Simulation summary

Q: What does r2SCAN meta-GGA give for CaNb2Ru3 in P4/mmm, #123?
A: The volume is 17.2 Å^3/atom.

Task: estimate the r2SCAN meta-GGA result for N-phase sodium niobium oxide.
Answer: volume 12.0 Å^3/atom
In the lab, NaNbO3 (R3c) shows a volume of 11.93 Å³/atom (84 K, diffraction).

Task: estimate the r2SCAN meta-GGA result for TlHoTe2 in R-3m, #166.
Answer: volume 34.5 Å^3/atom

Q: What does rev-vdW-DF2 give for RbAu3Se2 in P-3m1, #164?
A: The volume is 28.4 Å^3/atom.
Experiment gives it a volume of 28.17 Å³/atom (diffraction).

Q: What does r2SCAN meta-GGA give for scandium(III) sulfate in R-3, #148?
A: The volume is 14.7 Å^3/atom.
Measurements on Sc2(SO4)3 (R-3c) find a volume of 14.46 Å³/atom (diffraction).

Q: What does HSE06 hybrid DFT give for ScV3O9 in P21/m, #11?
A: The volume is 11.5 Å^3/atom.

Q: What does r2SCAN+rVV10 give for ilmenite-type magnesium metastannate in R-3, #148?
A: The volume is 11.2 Å^3/atom.

Task: estimate the r2SCAN meta-GGA result for AcNi2Ge2 in C2/c, #15.
Answer: volume 18.7 Å^3/atom

Q: What does r2SCAN meta-GGA give for Fe2Pt3Al in Cmmm, #65?
A: The volume is 14.0 Å^3/atom.

Task: estimate the r2SCAN+rVV10 result for ZnBeTe2 in P-4m2, #115.
Answer: volume 25.2 Å^3/atom

Task: estimate the r2SCAN+rVV10 result for Li2Ta4O11 in R-3c, #167.
Answer: volume 11.9 Å^3/atom

Q: What does r2SCAN meta-GGA give for ZrTi2O in Cmmm, #65?
A: The volume is 14.8 Å^3/atom.